Mg2FeRu(P2O7)2 [P-1] by r²SCAN+D4 → density 3.77 g/cm³, energy above competing phases 90 meV/atom
Au2PdRb2 [Cmce] by r²SCAN+rVV10 → bulk modulus 41 GPa
Al3BC [Pnma], interstitial hydrogen atom (H(i)) by the study of a defect (r²SCAN, against HSE06's band edges) → defect's formation energy in mid-gap, under the growth that favours it 1.70 eV
Zn4Se3Br2 [I-4m2] by HSE06 → theoretical band gap 2.97 eV
Sc4N3Br [R-3m] by r2SCAN (remark: the magnetic order is undecided) → largest atomic moment 0.11 μB, magnetisation 0.06 T, size of the spin polarisation at Fermi level 57 %, lead of parallel spins over the best other order 2 meV per magnetic atom
alpha-BiB3O6 [C2] by HSE06 → theoretical least direct gap 5.80 eV, theoretical band gap with spin-orbit coupling 4.93 eV, density 4.72 g/cm³, energy above competing phases -3 meV/atom; vs observed: band gap 4.55 eV (single crystal), density 4.9 g/cm³
GaCuSi2As4 [I-42m] by r2SCAN → density 4.82 g/cm³, energy above competing phases 30 meV/atom, cohesive energy 3.62 eV/atom
TaSr2Rb3O6 [C2/m] by r²SCAN+rVV10 → volume 17.1 Å³/atom
ScYBaTe4 [Pnma] by r2SCAN → bulk modulus 44 GPa
Au2CaAsTe [P3m1] by r2SCAN → net moment 0.00 μB/atom
VO(SO4) [Cc] by r²SCAN+U+rVV10 → energy of formation -1.92 eV/atom; vs observed: VO(SO4) (phase not stated): formation enthalpy -1.938 eV/atom (298 K)
Sn2AuSe4 [R-3m] by r²SCAN+rVV10 → density 7.40 g/cm³, cohesive energy 3.41 eV/atom, states at Fermi level 0.21 per eV per atom
Al3Zr12Mg [Im-3m] by r2SCAN → density 5.85 g/cm³, energy above competing phases 6 meV/atom, cohesive energy 5.28 eV/atom, states at Fermi level 0.73 per eV per atom
Nb6Li5RbO12 [P-3] by r2SCAN → mean surface energy of the equilibrium shape 0.71 J/m², share of the equilibrium shape on its main form of face 69 %, flatness of the equilibrium shape 4.1, elongation of the equilibrium shape 1, sphericity of the equilibrium shape 0.64, formation energy of a 5 nm particle -2.400 eV per atom
HfTi4N5 [R-3m] by r2SCAN → net moment 0.00 μB/atom
SrPb2Bi2 [Cmcm] by r²SCAN+rVV10 → energy of formation -0.41 eV/atom
Zn3Ni [Cm], (100) surface, spin polarisation off by r2SCAN → surface energy 1.42 J/m2
SnFeNb [Pnma] by r2SCAN → net moment 0.00 μB/atom
Nb4AlYSr3SiO14 [P2_1] by r2SCAN → net moment 0.00 μB/atom
ScCuBaSe3 [Cmcm] by HSE06 → theoretical band gap 1.46 eV
MnV2O7 [Pa-3] by r²SCAN+U → density 3.09 g/cm³, energy above competing phases 35 meV/atom
In12Ag6Pd8IrRhLi4 [F-43m], (110) surface by r2SCAN (remark: on the Li2RhIrPd4Ag2In6 side of (110), next to Ir) → barrier to splitting gaseous CH4 in r2SCAN 0.74 eV, barrier to splitting adsorbed CH4 in r2SCAN 0.86 eV, transition-state energy for splitting CH4 in r2SCAN 0.74 eV, energy of CH4's fragments side by side in r2SCAN 0.07 eV
In2VO4(AsO4) [Amm2] by r2SCAN → volume 13.3 Å³/atom
MgBF5 [C2/c], (100) surface by r²SCAN+rVV10 → surface energy 0.42 J/m2
Pt12Rh21Ta7 [P-6m2] by PBEsol → energy of formation -0.45 eV/atom
AlIn2N3 [Imm2], species: N2 by r²SCAN+rVV10 → energy to give off N2 0.60 eV per molecule, mass that the first step gives off as N2 9.4 %
Au13Cu2Ni [I4/mmm] by r2SCAN (remark: the magnetic order is undecided) → net moment 0.01 μB/atom
Sc4SiTe4 [I4/m] by r2SCAN → density 4.84 g/cm³, energy above competing phases 175 meV/atom, cohesive energy 4.46 eV/atom, states at Fermi level 0.43 per eV per atom
Lu4Ir2N [Fd-3m] by r2SCAN → net moment 0.00 μB/atom
Zr16Al5N12 [Pmma] by r2SCAN → energy above competing phases 36 meV/atom, states at Fermi level 0.34 per eV per atom
Ca4MgO5 [R-3m] by NEVPT2 → energy of Ni²⁺'s ³T2 band 0.88 eV, energy of Ni²⁺'s ³T1(F) band 1.50 eV, energy of Ni²⁺'s ³T1(P) band 3.15 eV
AlWGe [P3_212], (0001) surface, slab: large by RPBE → adsorption energy of C by RPBE 2.12 eV, adsorption energy of O by RPBE -1.38 eV, adsorption energy of C less that of O by RPBE 3.50 eV